Ca₂BN₂Cl [Pnma, orthorhombic] / r²SCAN + spin-orbit coupling / r2SCAN-calculated gap including spin-orbit effects 3.89 eV; vs experiment: band gap = 3.99 eV (powder, diffuse reflectance)
InNaCs₂P₂ [Ibam, orthorhombic] / r²SCAN + spin-orbit coupling / r2SCAN-calculated gap including spin-orbit effects 1.67 eV